* Pb2SbVO6 (#38), -1% uniaxial strain parallel to [010]: LAK magnetic moment 0.17 Bohr magnetons per atom
* Cu-Al compound CuAl3 (#221): DFT-PBEsol (remark: doubtful) ⟨v_F⟩ 12.80 10⁵ m/s
* ZrPdTe2S2 (#10): rev-vdW-DF2 calculated bandgap 0.00 eV
* Mo4SeS7 (Cm): GFN1-xTB (tight binding) (remark: doubtful: it relaxed to a cell whose proportions differ from the given one's by over 8%) orientationally averaged effective hole mass (harmonic average) 1.218 m0, G_VRH 23.42 GPa, isotropic Young's modulus in the Voigt–Reuss–Hill (VRH) scheme 61.00 GPa, Poisson's ratio (Hill) 0.302
* Fe2PtPdNi4 (Amm2): EAM (force field) G_VRH 52.06 GPa, isotropic Young's modulus in the Voigt–Reuss–Hill (VRH) scheme 141.6 GPa, Poisson's ratio (Hill) 0.360, polycrystalline longitudinal sound velocity 4.589 km s⁻¹, transverse elastic wave velocity in the polycrystal 2.147 km s⁻¹, Debye temperature from elastic constants 315.1 K
* yttrium scandium nitride YScN2 (#12): PET-OMat-S (machine-learned potential) formation energy per atom -1.82 eV atom⁻¹
* tantalum vanadium oxide TaVO5 (#6): PET-OMAD-S (machine-learned potential) atomic volume 12.4 Å3/atom; vs experimental value: TaVO5 (Pnma): volume 16.19 Å³/atom (diffraction)
* hafnium molybdenum ruthenium nitride HfMoRu2N2 (#99): DFT-PBE formation energy per atom 0.18 eV atom⁻¹